Formula  Space group  Case  Functional  Volume per atom [Å³/atom]  experiment
InScFr2I6  Fm-3m  -  SOGGA11  62.6  -
GaCu2Ca2  C2/m  -  DFT-r2SCAN  20.5  -
Zn2LiNaK2Se4  C222  -  DFT-PBEsol  23.9  -
BeK2Rb2P2  R-3m  -  TM  33.2  -
strontium chloride (SrCl2)  Pnma  -  PET-OMAD-S+D3(BJ) (machine-learned potential)  27.7  SrCl2 (Fm-3m): volume 28.30 Å³/atom (diffraction)
ordered Mg0.5Zn0.5Se  R-3m  -  DFT-r2SCAN  19.6  -
IrCo3GeSi3  R3  -  r2SCAN+rVV10  11.6  -
Ca2BaO3  Immm  -  WC  16.5  -
B1 hafnium mononitride  -  -1% (111) biaxial strain  PET-OMat-S (machine-learned potential)  11.5  unstrained HfN (Fm-3m): volume 11.53 Å³/atom (diffraction)
AlCuAu  Ama2  -  DFT-HSE06  14.5  -
zinc-blende mercuric sulfide  -  -0.5% strain applied along the [001] axis  PBEsol+D3  24.0  unstrained HgS (F-43m): volume 25.05 Å³/atom (diffraction)
ordered Hg0.25Mg0.75Te  Amm2  -1% strain applied along the [001] axis  DFT-r2SCAN  34.1  -
Cu3Pt2Mo3  P-4m2  -  r2SCAN+SOC  14.1  -
Pd3Cu  Pm-3m  -  HISS  14.2  -
In2Mg6Sr  P4/mmm  -  PBEsol+U  25.4  -
SnSeS4  P2/m  -  r2SCAN+rVV10  22.2  -
TlAcTe2  R-3m  -  DFT-r2SCAN  40.8  -
K4GaB3C4  Imm2  -  DFT-r2SCAN  13.1  -
AlWTaTi  P4mm  -  DFT-r2SCAN  16.4  -
Ag2MgSiS4  P-42m  -  AM05  21.5  -
V2TaZrGe2  P4mm  -  MACE-MPA-0 (machine-learned potential)  16.1  -
InAuYLi  F-43m  -  DFT-PBEsol  19.3  -
HgRb2F6  Fm-3m  -  vdW-DF-cx  18.4  -
potassium hydrogen sulfide (KHS)  P1  -  GAM  22.6  -